We ran DFT (r2SCAN) on iron sesquisulfide (space group R-3c) (ε_[0001] = -1.5%, uniaxial) and found that its elastic strain energy is 1.478 meV/atom and its σ (uniaxial, tension positive) is -2.601 GPa.
We ran DFT-PBEsol on K3Na3Cu6As4 (space group Cm) (remark: doubtful) and found that its effective mass of electrons is 0.33 m0.
We ran DFT (LDA) on ZrTiO4 (space group Cmmm) (+0.5% biaxial strain in the (001) plane) (remark: doubtful) and found that its effective mass of electrons is 0.87 m0.
We ran DFT-PBEsol on PdNi7Ge4Si4 (space group Pm) (ε_[001] = -0.8%, uniaxial) and found that its DOS near E_F (about ±0.4 eV) is 0.287 states/eV per atom, its elastic strain energy is 0.305 meV/atom and its σ (uniaxial, tension positive) is -1.025 GPa.
When rhombohedral chromic bromide is calculated with DFT (r2SCAN), the net magnetic moment μ is 0.75 μB/atom. When it is measured, the saturation moment per atom is 0.75 μB (BiI3 type, saturation magnetization, easy axis c).
When Li2Cr3TeO8 (space group R-3m) is calculated with PET-OMat-S (machine-learned potential), the average volume per atom is 11.4 Å³ per atom.
When SnWO5 (space group Pmn21) is calculated with DFT-PBE, the calculated smallest valence-to-conduction band gap at the same k-point is 1.271 eV.
When YNbSe4 (space group P-4m2) is calculated with MACE-MPA-0 (machine-learned potential) (remark: doubtful), the ΔH_f is -0.92 eV/atom.
We ran DFT-PBE on Fe2CoPdNi4 (space group C2/m) and found that its minimum first-shell distance around Pd is 2.534 angstrom and its longest Pd bond length in the first coordination shell is 2.566 angstrom.
We ran DFT-PBE on sodium auride (space group Fd-3m) and found that its density ρ is 8.889 g/cc, its mean NN distance is 2.988 angstrom, its unit cell dimension a is 6.901 angstrom and its mean distance between the gold site and the 8 closest atoms is 2.988 angstrom.
We ran MACE-MPA-0 (machine-learned potential) on Sn3GeSi2N8 (space group Pm) (remark: without LO-TO splitting) and found that its highest-frequency Γ mode without LO–TO splitting is 829 cm-1.
We ran DFT (r2SCAN) on TiMoN2 (space group P-6m2) and found that its unit cell dimension a is 2.969 angstrom, its c lattice constant is 10.35 angstrom, its density ρ is 7.220 g/cc, its mean NN distance is 2.126 angstrom, its minimum first-shell distance around Mo is 2.167 angstrom and its longest Mo bond length in the first coordination shell is 2.196 angstrom.
We ran rev-vdW-DF2 on B2NP (space group P3m1) and found that its calculated band-gap energy is 0.59 eV.
When Cr2ZrCN2 (space group I4mm) is calculated with WC, the net magnetic moment μ is 0.78 μB/atom.
When Pd2GeSi (space group Pmc21) (+2% uniaxial strain along [001], other dimensions held) is calculated with MACE-MPA-0 (machine-learned potential), the elastic strain energy is 3.757 meV/atom and the σ (uniaxial, tension positive) is 3.755 GPa.
We ran mBJ on Sr2ZrHfO6 (space group Fm-3m) and found that its effective mass of electrons is 0.61 m0.
When La2ScAlO6 (space group P4/mmm) (under 5 GPa pressure) is calculated with SevenNet-0 (machine-learned potential), the average volume per atom is 12.0 Å³ per atom.
We ran DFT (r2SCAN) on GaAlP2 (space group P3m1) (+1% uniaxial strain along [1-100]) and found that its average volume per atom is 20.5 Å³ per atom.
When Pb3HfTi2O9 (space group P4/mmm) is calculated with DFT-PBE (remark: doubtful: it includes the strain energy of another functional's geometry), the ΔH_f is -2.34 eV/atom.
We ran rev-vdW-DF2 on CuSnO2 (space group P4mm) ((001) biaxial strain, ε = +0.5%) and found that its strain along the (001) plane normal is -1.058 %.
We ran DFT-PBE on Pt3In3Sn2 (space group Pmm2) and found that its average volume per atom is 23.3 Å³ per atom.
When wurtzite beryllium telluride (uniaxial strain ∥ [11-20]: +1.5%, transverse dimensions constant) is calculated with DFT (LDA), the elastic strain energy is 1.600 meV/atom and the σ (uniaxial, tension positive) is 1.827 GPa.
When Ga3AlP3As (space group Cm) ((001) biaxial strain, ε = +3%) is calculated with DFT-PBE, the average volume per atom is 22.4 Å³ per atom.
When CuTaS3 (space group Amm2) is calculated with DFT-PBEsol, the ΔH_f is -0.51 eV/atom.
When HfVO4 (space group Pc) (spins ferromagnetic) is calculated with DFT (r2SCAN), the maximum local spin moment is 0.787 Bohr magnetons.
We ran DFT-PBE on Sc3Ga2AlN6 (space group P3m1) and found that its ΔH_f is -1.15 eV/atom.
When Sn2MgS3 (space group P4/nmm) is calculated with rev-vdW-DF2, the density ρ is 3.847 g/cc, the mean NN distance is 2.642 angstrom, the unit cell dimension a is 4.923 angstrom, the c lattice constant is 12.75 angstrom and the mean distance between the sulfur site and the 4 closest atoms is 2.646 angstrom.
We ran DFT-PBE on Sn2ZrTiO6 (space group Pmm2) and found that its average volume per atom is 14.4 Å³ per atom.
When Cr (space group Im-3m) is calculated with DFT-PBEsol, the average volume per atom is 11.1 Å³ per atom. In experiments on Cr (Im-3m), the volume is 11.99 Å³/atom (diffraction).
We ran GW (G0W0@PBE) on Mg2ZnO3 (space group Immm) and found that its calculated band-gap energy is 4.96 eV.
When ScCrH2 (space group Pmmm) (ε_[001] = +1%, uniaxial) is calculated with MACE-MPA-0 (machine-learned potential), the average volume per atom is 10.5 Å³ per atom.
We ran DFT-PBEsol on MgMnCo2Ag2 (space group P21/m) (uniaxial strain ∥ [001]: -2.25%, transverse dimensions constant) and found that its mean NN distance is 2.451 angstrom, its minimum first-shell distance around Mg is 2.526 angstrom and its longest Mg bond length in the first coordination shell is 2.737 angstrom.